DFT results

Task: estimate the MACE-MPA-0 (machine-learned potential) result for trigonal Mg₄Ta₂S₉ (space group P-3c1).
Answer: wavenumber of the lowest-lying optical phonon at the Brillouin zone centre (negative if imaginary) 31.93 cm⁻¹

Q: What does PET-MAD-S 1.6+D3(BJ) (machine-learned potential) give for monoclinic aluminium trichloride (space group C2/m) (+2.4% equibiaxial strain in (001))?
A: The cell volume per atom is 23.0 Å³ per atom.
Experimentally, unstrained AlCl3 (C2/m) has a volume of 22.09 Å³/atom (diffraction).